DFT results

formula, space group, system, method, remark, highest phonon wavenumber at q = 0 (without LO–TO splitting) [cm-1], lab value
monoclinic As₂Se₃, "C2/m, no. 12", -0.5% uniaxial strain along [010], r²SCAN+D3(BJ), without LO-TO splitting, 253, -
cubic Sn₆SiO₈, "F4̄3m, no. 216", -, GGA-PBEsol, without LO-TO splitting, 828, -
tetragonal Co₂CdP₂, "I4/mmm, no. 139", +1.5% biaxial strain in the (100) plane, MACE-MPA-0 (machine-learned potential), without LO-TO splitting, 375, -
cubic VTl₃Se₄, "I4̄3m, no. 217", "+4.5% biaxial strain in the (111) plane, other dimensions held", GGA-PBEsol, without LO-TO splitting, 367, "unstrained VTl3Se4 (I-43m): highest zone-centre phonon = 365.9 cm⁻¹ (300 K, Raman)"
rhombohedral B₅PAs₃Sb, "R3m, no. 160", -, GGA-PBEsol, without LO-TO splitting, 761, -
monoclinic PtRuTiHfSb₂, "Cc, no. 9", +2.4% uniaxial strain along [010], GGA-PBEsol, without LO-TO splitting, 251, -
rock-salt HfC, Fm-3m, "+3% biaxial strain in the (111) plane, other dimensions held", r²SCAN, without LO-TO splitting, 368, -
cubic ZrHf₃CN₃, "Pm3̄m, no. 221", +0.8% biaxial strain in the (110) plane, PET-OMat-S (machine-learned potential), without LO-TO splitting, 559, -
In2Ga2PAs3, P3m1, +2.4% uniaxial strain along [0001], GGA-PBEsol, without LO-TO splitting, 310, -
hexagonal Pd₂La₂GeAs, "P6̄m2, no. 187", at 4 GPa, PET-OMAD-S (machine-learned potential), without LO-TO splitting, 218, -
monoclinic ReW₂TaP₄, "C2, no. 5", -, GGA-PBEsol, without LO-TO splitting, 434, -
Ge5Si2C, P3m1, -1.5% uniaxial strain along [11-20], SevenNet-0 (machine-learned potential), without LO-TO splitting, 678, -